{"formula": "Ta2Nb2CN3", "sg": "P-6m2", "case": "+1.6% biaxial strain in the (0001) plane", "xc": "AM05", "remark": "doubtful", "average DOS within approximately ±0.2 eV of the Fermi level [states/eV per atom]": 0.394}
{"formula": "MoN", "sg": "P6_3/mmc", "case": "under biaxial strain of +2% in the (0001) plane", "xc": "PBE", "average DOS within approximately ±0.2 eV of the Fermi level [states/eV per atom]": 0.433, "energy relative to the unstrained structure [meV/atom]": 16.45, "average in-plane stress (σxx + σyy)/2 (tensile > 0) [GPa]": 12.70}
{"formula": "HfWCo", "sg": "Fmmm", "case": "under biaxial strain of +1.5% in the (100) plane, other dimensions fixed", "xc": "PBE", "average DOS within approximately ±0.2 eV of the Fermi level [states/eV per atom]": 0.833}
{"formula": "NiPt", "sg": "R-3m", "xc": "LDA", "average DOS within approximately ±0.2 eV of the Fermi level [states/eV per atom]": 1.615, "average vF [10⁵ m/s]": 3.175, "spin polarization near the Fermi level [%]": -51.81, "max. atomic spin moment ms [μ_B]": 0.662, "experiment": "Ni0.5Pt0.5 (alloy, Fm-3m): ordered moment = 0.28 μB (for Ni, magnetic diffuse neutron scattering)"}
{"formula": "VTaO4", "sg": "Cmmm", "case": "under 15 GPa", "xc": "PBEsol", "average DOS within approximately ±0.2 eV of the Fermi level [states/eV per atom]": 0.549, "spin polarization near the Fermi level [%]": 85.98, "max. atomic spin moment ms [μ_B]": 1.580}
{"formula": "Ag3Cu3Sn2", "sg": "Pm", "case": "+3% biaxial strain in the (001) plane, other dimensions held", "xc": "PBEsol", "average DOS within approximately ±0.2 eV of the Fermi level [states/eV per atom]": 0.297, "energy relative to the unstrained structure [meV/atom]": 19.00, "average in-plane stress (σxx + σyy)/2 (tensile > 0) [GPa]": 5.997}
{"formula": "FePd", "sg": "R-3m", "xc": "PBE", "average DOS within approximately ±0.2 eV of the Fermi level [states/eV per atom]": 0.946, "average vF [10⁵ m/s]": 3.637, "spin polarization near the Fermi level [%]": -70.41, "max. atomic spin moment ms [μ_B]": 3.014, "experiment": "FePd (P4/mmm): ordered moment = 3.01 μB (powder, for Fe, neutron diffraction at room temperature)"}
{"formula": "Pt2Pd3Ge2Si3", "sg": "P3m1", "xc": "TPSS", "average DOS within approximately ±0.2 eV of the Fermi level [states/eV per atom]": 0.376}
{"formula": "Sr2MoCrO6", "sg": "P4/mmm", "case": "under biaxial strain of +1% in the (001) plane", "xc": "PBE", "remark": "not the ground state", "average DOS within approximately ±0.2 eV of the Fermi level [states/eV per atom]": 0.333, "spin polarization near the Fermi level [%]": 19.51, "max. atomic spin moment ms [μ_B]": 2.265}
{"formula": "FePtNi", "sg": "P3m1", "case": "under biaxial strain of -1.5% in the (0001) plane, other dimensions fixed", "xc": "WC", "average DOS within approximately ±0.2 eV of the Fermi level [states/eV per atom]": 0.840, "average vF [10⁵ m/s]": 4.146, "spin polarization near the Fermi level [%]": -55.93, "max. atomic spin moment ms [μ_B]": 2.783}
{"formula": "alpha-Co", "sg": "P6_3/mmc", "case": "under 15 GPa", "xc": "r²SCAN", "average DOS within approximately ±0.2 eV of the Fermi level [states/eV per atom]": 0.682, "spin polarization near the Fermi level [%]": -67.02, "max. atomic spin moment ms [μ_B]": 1.833, "experiment": "Co (P63/mmc) at ambient pressure: ordered moment = 1.71 μB (powder, for Co)"}
{"formula": "PtNi3Si4", "sg": "Pm", "xc": "PBE", "average DOS within approximately ±0.2 eV of the Fermi level [states/eV per atom]": 0.288}
{"formula": "Ti2CS2", "sg": "I4/mmm", "xc": "PBE", "remark": "doubtful", "average DOS within approximately ±0.2 eV of the Fermi level [states/eV per atom]": 0.249}
{"formula": "HfTa2ZrSi4", "sg": "Pmm2", "case": "under biaxial strain of -1% in the (001) plane", "xc": "r²SCAN", "average DOS within approximately ±0.2 eV of the Fermi level [states/eV per atom]": 0.458, "average in-plane stress (σxx + σyy)/2 (tensile > 0) [GPa]": -1.606}
{"formula": "Nb4CN3", "sg": "P3m1", "case": "under biaxial strain of -0.75% in the (0001) plane", "xc": "r²SCAN", "average DOS within approximately ±0.2 eV of the Fermi level [states/eV per atom]": 0.333, "energy relative to the unstrained structure [meV/atom]": 1.505, "average in-plane stress (σxx + σyy)/2 (tensile > 0) [GPa]": -2.333}
{"formula": "Pt3NiGe2Si2", "sg": "Pm", "xc": "SCAN", "average DOS within approximately ±0.2 eV of the Fermi level [states/eV per atom]": 0.265}